{"compound": "open-framework silicon (Si24)", "system": "-1.6% uniaxial strain along [010]", "method": "GFN1-xTB (tight binding)", "theoretical band gap [eV]": 0.41, "observed": "unstrained Si (Si24, orthorhombic, Cmcm): band gap = 1.3 eV (direct, approximate value)"}
{"compound": "C1 Ca1 F1 O3 Rb1", "space_group": "P-6m2", "method": "PBEsol", "volume [Å³/atom]": 14.8, "observed": "C1 Ca1 F1 O3 Rb1 (P-62m): volume = 15.51 Å³/atom (293 K, diffraction)"}
{"compound": "C1 Hf3 N2 V1", "space_group": "I4mm", "method": "PBEsol", "volume [Å³/atom]": 12.5}
{"compound": "Mn2RuAl2Ga intermetallic", "space_group": "I4mm", "method": "r2SCAN", "volume [Å³/atom]": 13.6}
{"compound": "CaBiS3", "space_group": "C2/m", "method": "LDA", "volume [Å³/atom]": 25.9}
{"compound": "scandium indium aluminum nitride (Sc2InAl2N5)", "space_group": "R-3m", "system": "at 4 GPa", "method": "mBJ", "theoretical smallest direct gap [eV]": 2.515}
{"compound": "Al4 In1 P1 Sb4", "space_group": "Cm", "method": "r2SCAN", "remark": "doubtful", "hole mass (harmonic mean over directions) [m_e]": 0.213}
{"compound": "Nb5Ag intermetallic", "space_group": "Cmmm", "system": "+3% uniaxial strain along [100], other dimensions held", "method": "HSE06", "remark": "without LO-TO splitting", "top optical phonon [cm-1]": 236}
{"compound": "Ag1 As1 S1", "space_group": "Pnma", "method": "HSE06", "energy of formation [eV/atom]": -0.15}
{"compound": "HfMn2Pt9 intermetallic", "space_group": "P-3m1", "method": "HSE06", "remark": "doubtful", "volume [Å³/atom]": 15.4}
{"compound": "Al2 Bi1 P1", "space_group": "I-42d", "system": "-3% uniaxial strain along [001]", "method": "PET-OMat-S (machine-learned potential)", "volume [Å³/atom]": 25.9}
{"compound": "Al2 Co1 Pt2 Ru1 Ti2", "space_group": "C222", "method": "TM", "remark": "doubtful: it includes the strain energy of another functional's geometry", "energy of formation [eV/atom]": -0.81}
{"compound": "Ge1 N2 O1 Si1", "space_group": "Cm", "system": "+1% biaxial strain in the (001) plane", "method": "r2SCAN", "volume [Å³/atom]": 13.0}
{"compound": "F1 K2 O2 Ru1", "space_group": "P-3m1", "method": "PBEsol", "net moment [μB/atom]": 0.10}
{"compound": "Ba1 Se2 Te1", "space_group": "P4mm", "method": "PET-OMAD-S (machine-learned potential)", "lowest optical phonon at the zone centre (negative if imaginary) [cm⁻¹]": 49.22}
{"compound": "VTiGe", "space_group": "P-62m", "method": "MACE-MPA-0 (machine-learned potential)", "energy of formation [eV/atom]": -0.38}
{"compound": "Ag1 Li2 P1 S2 Se2", "space_group": "Fmm2", "method": "r2SCAN+D4", "static permittivity": 8.1}
{"compound": "Al4SnSiTe2", "space_group": "I-4", "method": "PBEsol", "elastic Debye temperature [K]": 285.7}
{"compound": "EuSnSeTe", "space_group": "R-3m", "method": "PBEsol", "spin polarisation near the Fermi level [%]": 96.80, "shear modulus (Hill average) [GPa]": 24.90, "Young's modulus (Hill average) [GPa]": 63.37, "elastic constant C11 [GPa]": 75.18, "elastic constant C12 [GPa]": 23.75, "elastic constant C13 [GPa]": 38.18}
{"compound": "Y2ZnAl", "space_group": "P4/mmm", "method": "PET-OMAD-S (machine-learned potential)", "lowest optical phonon at the zone centre (negative if imaginary) [cm⁻¹]": 112.8}
{"compound": "Be1 P2 Si1", "space_group": "Pna2_1", "method": "HSE06", "volume [Å³/atom]": 16.6}
{"compound": "Al5 As1 N2 P2", "space_group": "I-4m2", "system": "at 6 GPa", "method": "vdW-DF3-opt1", "volume [Å³/atom]": 15.4}
{"compound": "WRu2Pt", "space_group": "P4/mmm", "method": "BEEF-vdW", "remark": "without LO-TO splitting", "top optical phonon [cm-1]": 204}
{"compound": "ordered PbGe0.5Si3.5", "space_group": "Imm2", "method": "PET-OMAD-S (machine-learned potential)", "shear modulus (Hill average) [GPa]": 28.17, "Young's modulus (Hill average) [GPa]": 73.99, "Poisson's ratio (Hill average)": 0.313, "longitudinal speed of sound in a polycrystal [km/s]": 4.642, "transverse speed of sound in a polycrystal [km/s]": 2.420, "elastic Debye temperature [K]": 281.1}
{"compound": "Ba5 O1 Sb2 Se1", "space_group": "P4/mmm", "method": "PBEsol", "elastic constant C13 [GPa]": 20.53, "elastic constant C33 [GPa]": 70.86, "elastic constant C44 [GPa]": 17.05, "Poisson's ratio (Hill average)": 0.262, "longitudinal speed of sound in a polycrystal [km/s]": 3.537, "transverse speed of sound in a polycrystal [km/s]": 2.010}
{"compound": "BaMgAu2Al2 intermetallic", "space_group": "P-3m1", "method": "HSE06", "bulk modulus [GPa]": 62}
{"compound": "Cs1 H6 In1 Li1 Rb1", "space_group": "P3m1", "system": "-0.8% biaxial strain in the (0001) plane", "method": "PBEsol", "energy relative to the unstrained cell [meV/atom]": 0.316, "mean in-plane stress, positive in tension [GPa]": -0.394}
{"compound": "ScRhNiLi", "space_group": "F-43m", "method": "PBEsol", "lowest optical phonon at the zone centre (negative if imaginary) [cm⁻¹]": 151.2}
{"compound": "sodium silver iron bromide (NaAgFeBr4)", "space_group": "P2/m", "method": "HISS", "volume [Å³/atom]": 28.1}
{"compound": "ScZrV2Bi2 intermetallic", "space_group": "I4mm", "method": "WC", "theoretical band gap [eV]": 0.00}
{"compound": "ordered SrSe0.8Te0.2", "space_group": "Immm", "system": "+2.4% uniaxial strain along [001]", "method": "r2SCAN", "remark": "without LO-TO splitting", "top optical phonon [cm-1]": 173}
{"compound": "Cl2 I1 Na1", "space_group": "C2/c", "method": "LDA", "bulk modulus [GPa]": 25}